Sn2MoS2Se4 (P3m1); vdW-DF2; near-Fermi-level density of states (DOS, window half-width ≈ 0.2 eV): 0.483 states/eV per atom
AgZn2AlTe4 (I-42m); PBEsol; wavenumber of the lowest-lying optical phonon at the Brillouin zone centre (negative if imaginary): 42.30 1/cm
Pb2TiO4 (I4/mmm), keeping the Ca2TiO4 lattice; HSE06; calculated direct gap Eg,dir: 2.193 eV; hole effective mass (harmonic mean over directions): 0.373 m0
Ba2I3Br (P-3m1); r2SCAN-L (remark: doubtful: the result may have an error that comes from the set-up or the analysis); electron effective mass: 0.49 m0
ilmenite NiTiO3 (R-3); r2SCAN (remark: doubtful); hole effective mass (harmonic mean over directions): 3.567 m0
KHSe (P21/m); BEEF-vdW (remark: doubtful: it relaxed to a cell whose proportions differ from the given one's by over 8%); hole effective mass (harmonic mean over directions): 0.997 m0; modulus of rigidity (Hill average): 5.96 GPa; E_VRH: 15.33 GPa; νH: 0.285; polycrystalline longitudinal sound velocity: 2.895 km s⁻¹
stannite-type Cu2HgSnTe4, +1.2% [001] uniaxial strain; SOGGA; volume per atom: 29.2 Å³/atom
SrNb2O5 (Cmmm); LDA+U; near-Fermi-level density of states (DOS, window half-width ≈ 0.4 eV): 0.217 states/eV per atom
V2Al (Fmmm); PET-OMat-S (machine-learned potential); ΘD (elastic): 414.7 K
K2PbCd2Te4 (C2/m), -1% uniaxial strain along [100]; r2SCAN; calculated direct gap Eg,dir: 1.789 eV
Li2YScSe4 (P2/m); SevenNet-0 (machine-learned potential); formation energy per atom: -1.65 eV per atom
RuP (Pnma), at 8 GPa; LDA; near-Fermi-level density of states (DOS, window half-width ≈ 0.2 eV): 0.534 states/eV per atom
Zn3S2Se (P63mc); PBEsol; static relative permittivity: 9.3
AgZn2GaSe4 (I-42m); r2SCAN; volume per atom: 23.8 Å³/atom
Ta4Pd3Au (Pm), biaxially strained by +0.5% in the (100) plane; HSE06; volume per atom: 16.8 Å³/atom
CoMn (P3m1), biaxially strained by +1.2% in the (10-10) plane; MEAM (force field); volume per atom: 11.8 Å³/atom
B11 TiAg (P4/nmm), +1.6% uniaxial strain along [110]; HSE06; volume per atom: 17.3 Å³/atom; vs experiment: unstrained TiAg (P4/mmm): volume = 17.17 Å³/atom (diffraction)
ScHfZr2N4 (P2/m); r2SCAN; volume per atom: 11.8 Å³/atom
CsGeO6Br (P312); LDA; volume per atom: 15.2 Å³/atom
ZrCo5 (Cmmm); MACE-MPA-0 (machine-learned potential); bulk modulus: 184 GPa
Zr6GaSi (P-6m2); r2SCAN; 589 nm reflectivity: 56.23 %; index of refraction n for 589 nm light: 3.446; imaginary part of the refractive index at 589 nm: 3.424; index of refraction n for 193 nm light: 1.674; imaginary part of the refractive index at 193 nm: 2.559
HfO2 (Pa-3); GW (G0W0 from PBEsol); lowest photon energy hν with α ≥ 10 μm⁻¹: 6.451 eV; 589 nm reflectivity: 12.86 %; index of refraction n for 589 nm light: 2.118; imaginary part of the refractive index at 589 nm: 0.000; index of refraction n for 193 nm light: 3.165; imaginary part of the refractive index at 193 nm: 0.105; vs experiment: HfO2 (phase not stated): refractive index = 1.95 (infrared)
Zr2Ir3CuSi4 (P-4m2), +3% biaxial strain in the (001) plane; r2SCAN; near-Fermi-level density of states (DOS, window half-width ≈ 0.2 eV): 0.462 states/eV per atom; mean biaxial stress (tension positive): 3.346 GPa
In2Al5As4Bi3 (R3m); r2SCAN; mass density: 5.430 g/cm³; average distance from each atom to its closest neighbor: 2.565 Å; cell length a: 4.293 Å; lattice parameter c: 74.21 Å; average of the 4 shortest interatomic distances from the Bi site: 2.752 Å
V2Cu3Ni3 (Pmmm), +1.2% [010] uniaxial strain; PBEsol; longest center-to-vertex distance in the Cu coordination polyhedron: 2.636 Å; mean transverse strain ε_trans: -0.495 %
Ge3Si2C (P3m1), shear strain of +3% between the [11-20] and [0001] directions; SevenNet-0 (machine-learned potential) (remark: doubtful: it relaxed to a cell whose proportions differ from the given one's by over 8%); ΔE vs. the undeformed cell: 1.414 meV per atom; τ: 0.864 GPa
SrMg2P2 (I4/mmm), keeping the BaMg2P2 lattice; r2SCAN; hole effective mass (harmonic mean over directions): 0.536 m0
C8H6O4 (P-1), pressurized to 2 GPa; r2SCAN+D3(BJ); cell length a: 6.361 Å; lattice constant b: 6.850 Å; lattice parameter c: 7.857 Å; mass density: 1.835 g/cm³; average distance from each atom to its closest neighbor: 1.171 Å; minimum distance from C to its nearest neighbors: 1.075 Å
MnCo3Pt2Ni2 (P-4m2); PBEsol+SOC; total magnetic moment per atom: 1.28 μ_B/atom
FeSi2 (Fm-3m), +1.5% biaxial strain in the (111) plane; r2SCAN; cell length a: 5.367 Å; mass density: 4.816 g/cm³; average distance from each atom to its closest neighbor: 2.317 Å; minimum distance from Fe to its nearest neighbors: 2.317 Å; longest center-to-vertex distance in the Fe coordination polyhedron: 2.327 Å; relative change in the (111) interplanar spacing: -1.734 %; vs experiment: unstrained FeSi2 (β, orthorhombic, Cmce): density = 4.93 g/cm³ (X-ray); unstrained FeSi2 (γ, cubic CaF2 type, Fm-3m): a = 5.43 Å (metastable phase)
Pd5Mg (P-62m); HSEsol; calculated band gap Eg: 0.00 eV
TiBr2I2 (Cmmm); rev-vdW-DF2; calculated band gap Eg: 0.19 eV